{"compound": "SrSn2As2", "space_group": "R-3m", "system": "+1.6% (0001) biaxial strain", "method": "PBEsol", "cell parameter a [angstrom]": 4.287, "cell length c [angstrom]": 26.00, "density [g/cm3]": 5.716, "mean nearest-neighbour (NN) spacing [angstrom]": 2.875, "shortest Sn–neighbor distance in the first coordination shell [angstrom]": 2.812, "maximum distance from Sn to its first-shell neighbors [angstrom]": 2.812, "measured": "unstrained SrSn2As2 (R-3m): a = 4.204, c = 26.728 Å (quoted from the structure determination of Asbrand et al.)"}
{"compound": "PbSn4Se5", "space_group": "I4/mmm", "system": "ε_biax = +2.4% in the (001) plane, all other strains zero", "method": "PET-MAD-S 1.6 (machine-learned potential)", "strain energy Es [meV/atom]": 12.43, "mean in-plane stress σ∥ (positive = tensile) [GPa]": 2.735}
{"compound": "In2GaN3", "space_group": "P3m1", "method": "PBEsol", "bulk elastic modulus [GPa]": 147}
{"compound": "tetragonal BaTiO3", "space_group": "P4mm", "system": "-1% biaxial strain in the (100) plane", "method": "r2SCAN", "strain energy Es [meV/atom]": 1.909, "mean in-plane stress σ∥ (positive = tensile) [GPa]": -2.474}